At the r2SCAN+U level, rhombohedral Mn2FeTaO6 [No. 146] shows a calculated bandgap of 2.04 eV.

At the HSE06 level, NaZn2GaTe4 [I-42m] shows a calculated bandgap of 1.98 eV.

At the HSE06 level, tetragonal ordered Mg0.5Cd0.5O [No. 141] shows a calculated bandgap of 2.04 eV.

At the r2SCAN level, orthorhombic Y3Rh [No. 62] shows a calculated bandgap of 0.00 eV. Experimentally, it has a band gap of 0 eV (a metal, no gap).

According to r2SCAN, rhombohedral V3Co3Ga2 [No. 160] has a calculated bandgap of 0.00 eV.

At the HSE06 level, orthorhombic zirconium(IV) nitride shows a calculated bandgap of 2.01 eV. As measured, it has a band gap of 1.8 eV (optical absorption).

According to HSE06, tetragonal Zn2GeSiAs4 [No. 82] has a calculated bandgap of 1.41 eV.

According to r2SCAN, monoclinic ScZr2N3 [No. 12] has a calculated bandgap of 0.00 eV.

At the HSE06 level, orthorhombic KLi2BO3 [No. 62] shows a calculated bandgap of 5.97 eV.

According to HSE06, tetragonal ErPSe4 [No. 142] (remark: 4f levels left out) has a calculated bandgap of 2.21 eV.

At the r2SCAN level, monoclinic Ni5O6 [No. 12] shows a calculated bandgap of 0.13 eV.

At the HSE06 level, tetragonal TiV2O6 [No. 136] shows a calculated bandgap of 2.14 eV.

According to HSE06, FeSb2 [Pnnm] has a calculated bandgap of 0.00 eV. In experiments on it, the band gap is 0.03 eV (marcasite, orthorhombic Pnnm, single crystal, four-probe resistivity).

At the HSE06 level, cubic yttrium indium oxide [No. 221] shows a calculated bandgap of 2.77 eV. Experiment gives YInO3 (P63cm) a band gap of 3.8 eV (powder, diffuse reflectance edge).

According to HSE06, half-Heusler ZrNiSn [F-43m] has a calculated bandgap of 0.58 eV. In the lab, it shows a band gap of 0.5 eV (half-Heusler, single crystal, angle-resolved photoemission spectroscopy).

According to HSE06, Li2MgZnN2 [I-42d] has a calculated bandgap of 2.77 eV.

According to r2SCAN+U, scheelite-type yttrium chromate(V) has a calculated bandgap of 0.51 eV.

According to r2SCAN+rVV10, monoclinic BaP3 [No. 12] has a calculated bandgap of 0.06 eV.

At the r2SCAN level, cubic WCr22C6 [No. 225] shows a calculated bandgap of 0.00 eV.

At the HSE06 level, rhombohedral Mg2ScSbO6 [No. 146] shows a calculated bandgap of 5.81 eV.

According to r2SCAN, tetragonal Co9Ge4B2 [No. 121] has a calculated bandgap of 0.00 eV.

At the HSE06 level, Ag2BeSiS4 [I-4] shows a calculated bandgap of 3.38 eV.

At the r2SCAN level, rhombohedral ScAsO3 [No. 161] shows a calculated bandgap of 1.36 eV.

At the HSE06 level, monoclinic KLiCdO2 [No. 12] shows a calculated bandgap of 2.80 eV.